compound  space group  case  functional  result  lab value
half-Heusler TiCoSb  F-43m  +2.4% biaxial strain in the (001) plane  DFT-PBEsol  lowest optical-branch frequency at the BZ center (negative for an imaginary mode) 213.4 cm-1; lattice thermal conductivity (κ_xx + κ_yy + κ_zz)/3 at 300 K 19.50 W m-1 K-1; in-plane (⊥ c) lattice thermal conductivity at 300 K 18.55 W m-1 K-1; c-axis lattice thermal conductivity at 300 K 21.39 W m-1 K-1; direction-averaged lattice contribution to the thermal conductivity at 300 K with every element isotopically pure 20.02 W m-1 K-1  unstrained TiCoSb (F-43m): thermal conductivity 19 W/(m K) (polycrystal, 295 K), thermal conductivity 25 W/(m K) (300 K); unstrained TiCoSb (half-Heusler, F-43m): thermal conductivity 24 W/(m K) (298 K)
monoclinic ZnSeF  C2, No. 5  +2.4% biaxial strain in the (001) plane  DFT-r2SCAN  energy relative to the unstrained structure 4.272 meV per atom; mean in-plane stress (negative in compression) 1.313 GPa  -
CaO2  Cmcm  -3% biaxial strain in the (001) plane  HSEsol  theoretical band gap E_g 4.49 eV  -
BaMg3La2  P4/mmm  -  r2SCAN+D3(BJ)-ATM+SOC  N(E) within ~0.2 eV of E_F 0.903 states/eV per atom  -
orthorhombic Zr4C3N  Cmmm, No. 65  -  TM  N(E) within ~0.2 eV of E_F 0.193 states/eV per atom  -
orthorhombic Nb5Pt intermetallic  Cmmm, No. 65  -  DFT-r2SCAN  lowest optical-branch frequency at the BZ center (negative for an imaginary mode) 89.77 cm-1  -
orthorhombic Rh2CdZn3 intermetallic  Cmmm, No. 65  -  DFT-PBEsol  lowest optical-branch frequency at the BZ center (negative for an imaginary mode) 105.1 cm-1  -
Heusler LiRh2Si  -  -  MS1  N(E) within ~0.2 eV of E_F 0.221 states/eV per atom; average Fermi velocity 9.765 10⁵ m/s  -
monoclinic Hf2N2AtBr  C2/c, No. 15  -  optB86b-vdW  orientationally averaged effective hole mass (harmonic average) 0.433 m0  -
monoclinic Sn2ZrF8 (tin zirconium fluoride)  C2/m, No. 12  +2.4% biaxial strain in the (001) plane  rVV10  energy relative to the unstrained structure 3.972 meV per atom; mean in-plane stress (negative in compression) 1.596 GPa  -
trigonal CaCd7O8 (calcium cadmium oxide)  P3m1, No. 156  -  vdW-DF2  atomic volume 18.1 Å3/atom  -
tetragonal Rb2KTeH  P4/mmm, No. 123  -  DFT-PBEsol  ε(0) 12.9  -